compound & symmetry & system & functional & result & experiment \\
\hline
Mg2As2O7 & C2 & no spin & r2SCAN & average volume per atom 12 Å³/atom & Mg2As2O7 (C2/m): volume = 11.77 Å³/atom (diffraction) \\
Sn2GaI5 & I4/mcm & - & r²SCAN+rVV10 & conduction-band density of states effective mass 0.84 m0; electron effective mass in the lightest direction 0.22 m0; heaviest principal electron mass 49.89 m0; energy separation to the next conduction band at the CBM 0.81 eV; DOS effective mass md* for holes 3.82 m0; smallest principal effective mass of holes 0.98 m0 & - \\
Sn2PbBaO6 & Imm2 & - & r2SCAN & magnetic moment 0.0 μB per atom & - \\
ordered Zr0.5Ti0.5N & P4/mmm & - & PBEsol & room-temperature resistivity 20 μΩ cm & - \\